LuScCu$_2$O$_2$Se$_2$ (P4mm), at a pressure of 10 GPa / HSE / calculated bandgap energy: 2.53 eV
4H-SiC (P6$_3$mc), [1$\bar{1}$00], [11$\bar{2}$0] shear strain component = +1.5% / DD-r2SCANH / calculated bandgap energy: 3.33 eV; vs experiment: unstrained SiC (4H polytype, P63mc): band gap = 3.26 eV